Computed values

CoCu (P3m1) | LDA | near-Fermi-level density of states (DOS, window half-width ≈ 0.4 eV): 0.918 states/eV per atom | spin polarization around the Fermi energy: -42.81 % | largest local magnetic moment (spin contribution): 1.483 Bohr magnetons
Na3BaCa2Sb2Bi (Amm2) | r2SCAN | cell volume per atom: 31.5 A^3/atom
Pt4AuCu intermetallic (P4/mmm) | PET-OMat-S (machine-learned potential) | cell volume per atom: 15.4 A^3/atom
BaHfSn2O7 (barium hafnium tin oxide) (C2) | SG4 | directionally averaged hole effective mass (harmonic mean): 2.727 m_e
ordered In0.375Ga0.625P0.875As0.125 (Pmm2), neutral missing indium atom (v_In) (site 1 of 3), 32-site supercell, all Δμ = 0 relative to the elemental phases | OFR2 (remark: doubtful: it includes the strain energy of another functional's geometry) | energy of formation: 4.16 eV
Ca2Pt2Pd2P3 (I-4m2) | MS2 | near-Fermi-level density of states (DOS, window half-width ≈ 0.4 eV): 0.368 states/eV per atom
TiNbMo intermetallic (P3m1), (11-20) surface plane, d_slab = 6.7 Å | r2SCAN | WF: 4.57 eV
Na2SrSnCl6 (sodium strontium tin chloride) (R3), substitutional zinc impurity at the sodium site (Zn_Na) (site 1 of 2), 1 in every 8 substituted | HSE06 | calculated largest eigenvalue gap in the neighborhood of the Fermi level: 2.423 eV | calculated HOMO-LUMO gap: 1.680 eV | total magnetization of the cell: 1 Bohr magnetons | largest local magnetic moment (spin contribution): 0.460 Bohr magnetons
ScNi8P2 (C2/m), (001) surface, 20.2 Å film | r2SCAN+rVV10 | surface formation energy: 2.38 J/m2
KRhTe2 (potassium rhodium telluride) (R3m), substitutional tin impurity at the rhodium site (Sn_Rh), 1 in every 7 substituted | r2SCAN+rVV10 | substitution energy E_sub: 0.76 eV
CaZnSn intermetallic (P63mc) | PET-OMAD-S (machine-learned potential) | cell volume per atom: 22.8 A^3/atom [experiment: volume 23.86 Å³/atom (diffraction)]
Ni2B (Pnma), (001) surface, 9.3 Å film | HSE06 (remark: doubtful: it includes the strain energy of another functional's geometry) | surface formation energy: 2.13 J/m2
Pd4Ag5 (C2/m), Pt substituting for Pd (next to 8 Ag and 4 Pd), 1 in 16 | SG4 | near-Fermi-level density of states (DOS, window half-width ≈ 0.4 eV): 0.543 states/eV per atom
Ti5Sb3 (titanium antimonide), (101)-oriented film, around 7 Å in thickness | mBEEF | WF: 4.06 eV
anti-CdCl2-type Cs2O (R-3m), (11-20) surface, 10.3 Å film | PBEsol | VBM depth below vacuum: 2.27 eV
BiSbSeTe2 (Cm), isolated sheet, 2 monolayers | r2SCAN+D3(BJ) | average nearest-neighbor distance: 2.994 Å | vertical distance between the top and bottom atoms: 17.44 Å | average spacing between adjacent layers: 10.23 Å
In2Al2N3P (Pm), neutral N vacancy (site 1 of 3), under -2.4% of biaxial strain in the (001) plane (on the ordered crystal's own axes), 32-atom cell, from the pure elements | optB88-vdW (remark: doubtful: it includes the strain energy of another functional's geometry) | energy of formation: -1.07 eV
PtAu3 (R-3m), (11-20) surface, 7.1 Å film | HSE06 (remark: doubtful: it includes the strain energy of another functional's geometry) | surface formation energy: 1.25 J/m2
BaSrSi (barium strontium silicide) (Pnma), (100) surface plane, d_slab = 12.6 Å | SG4 | VBM depth below vacuum: 1.71 eV
V2CrB6 (vanadium chromium boride) (P6/mmm), (10-10) surface plane, d_slab = 8.9 Å | SevenNet-0 (machine-learned potential) | surface formation energy: 2.46 J/m2
TlPS3 (Immm) | r2SCAN | calculated largest eigenvalue gap in the neighborhood of the Fermi level: 2.017 eV | calculated HOMO-LUMO gap: 2.017 eV
ordered HfNbS3.5Te0.5 (Cm), substitutional nitrogen impurity at the sulfur site (N_S) (site 2 of 7), 1 in every 14 substituted | r2SCAN+D3(BJ)-ATM+SOC (remark: doubtful: it includes the strain energy of another functional's geometry) | substitution energy E_sub: 0.65 eV
HfTiTa2Ge2 (I4mm) | PBEsol | near-Fermi-level density of states (DOS, window half-width ≈ 0.4 eV): 0.546 states/eV per atom | modulus of rigidity (Hill average): 59.02 GPa | Hill-averaged Young's modulus: 157.9 GPa | elastic stiffness constant C11: 203.7 GPa | elastic stiffness constant C12: 182.1 GPa | elastic stiffness constant C13: 90.82 GPa
Ni2P2O7 (C2/m), (110) surface, 14.9 Å film | HSE06 (remark: not the ground state) | magnetization M: 0.36 Bohr magnetons per atom